r²SCAN predicts that tetragonal WO3 [P4/nmm] ((001) plane strained biaxially by -2%) has a theoretical minimum direct energy gap of 0.924 eV. Measurements on unstrained WO3 (P21/c) find a smallest direct gap of 3.5 eV (direct optical gap, photoelectrochemical). GGA-PBEsol gives trigonal Zn3SSeTe [P3m1] ((0001) plane strained biaxially by -1.5%) a theoretical energy gap of 0.28 eV. LDA gives tetragonal K3BaSe2Cl [P4/mmm] a theoretical minimum direct energy gap of 0.852 eV. r²SCAN predicts that SnSi2O6 [C222] has a theoretical minimum direct energy gap of 3.977 eV. GGA-PBE predicts that tetragonal Hf4CN2 [I-4m2] has a volume per atom of 13.7 Å³ per atom. LDA+U predicts that monoclinic WVO4 [P2_1/c] ((001)-layered antiferromagnetic order) has a magnetic moment of 0.00 μ_B/atom. GGA-PBEsol gives cubic Al3Co [Pm-3m] a lowest ω_opt(Γ) (< 0 if imaginary) of 152.1 cm⁻¹. PET-OMAD-S (machine-learned potential) predicts that WC-type TaN has a volume per atom of 10.6 Å³ per atom. Experimentally, it has a volume of 10.78 Å³/atom (diffraction). WC gives wurtzite BP a theoretical minimum direct energy gap of 2.719 eV. Experiment gives BP (F-43m) a smallest direct gap of 4.25 eV (film, photo- and electroreflectance). WC predicts that monoclinic InGaTeSe [P2/m] (at a pressure of 2 GPa) has a theoretical energy gap of 0.00 eV. HSE06@PBE gives Sn2S3Se [Pmc21] (+2.4% uniaxial strain along [010], other dimensions held) a theoretical minimum direct energy gap of 1.608 eV. PBE+D3 gives tetragonal ordered Ga0.875Al0.125Sb [P-4m2] (remark: doubtful: the gap is so narrow that the bands may be inverted) a CBM effective mass of 0.02 m0.